First-principles data

## Na₃Nb₄O₁₂ (P1, No. 1)
hybrid DFT (HSE06) results
computed energy gap: 1.9 eV

## tetragonal AIS
hybrid DFT (HSE06) results
computed energy gap: 1.5 eV
experimental value: band gap = 1.9 eV (chalcopyrite, 298 K, low-temperature form)

## silver aluminium telluride (I4̄2d, No. 122)
hybrid DFT (HSE06) results
computed energy gap: 2.1 eV
experimental value: band gap = 2.35 eV

## CuGa2AsS2 (I-4m2)
hybrid DFT (HSE06) results
computed energy gap: 1.1 eV